r2SCAN run on B2 CoAl [Pm-3m] finished: pressure coefficient of the highest-frequency mode = 3.2 cm-1/GPa, −d ln ω_max/d ln V = 1.64, γ_min for phonon modes with ω ≥ 50 cm-1 = 1.64, volumetric elastic modulus = 174 GPa [measured: bulk modulus = 162 GPa]